A 2D sheet of WSSe (+2.4% in-plane biaxial strain) was studied in DFT-r2SCAN, where its energy difference ΔE with respect to the unstrained lattice equals 17.72 meV atom⁻¹ and its average in-plane stress σ_2D (+ tensile, − compressive) equals 3.776 N/m.

Within DFT (LDA), TaAsI in P3m1 is found to have an electronic DOS in a window of about ±0.2 eV centered on the Fermi energy of 0.672 states/eV per atom and an average v_F of 4.205 10⁵ m/s.

the cobalt zirconium silicide Co2ZrSi2 in I4/mmm was studied in DFT (LDA), where its theoretical energy band gap equals 0.00 eV.

Within DFT-r2SCAN, the yttrium scandium aluminum oxide YScAl2O6 in P-3m1 (using the YLuAl2O6 cell parameters) is found to have an average nearest-neighbor distance of 1.938 Å and a mean bond length between the Sc site and its 6 nearest neighbours of 2.189 Å.

Within DFT-r2SCAN, Al3As2Sb in I-4m2 ((001) in-plane biaxial strain of +2%, no out-of-plane cell relaxation) (remark: without LO-TO splitting) is found to have an ω_max(Γ) of 358 cm⁻¹.

the platinum indium arsenide Pt5InAs in P4/mmm (using the Pt5InSi cell parameters) was studied in PET-OMat-S (machine-learned potential) (remark: without LO-TO splitting), where its ω_max(Γ) equals 247 cm⁻¹.

Within DFT (LDA), Ge2SiC in P3m1 (biaxially strained by +3% in the (0001) plane) is found to have an energy difference ΔE with respect to the unstrained lattice of 17.08 meV atom⁻¹ and a direction-averaged in-plane stress σ_ip (positive for tension) of 5.949 GPa.

Within DFT (LDA), PbZrO3 (lead zirconate) in P4mm is found to have a V/N of 14.0 Å³ per atom. As measured, PbZrO3 (Pbam) has a volume of 14.25 Å³/atom (300 K, diffraction).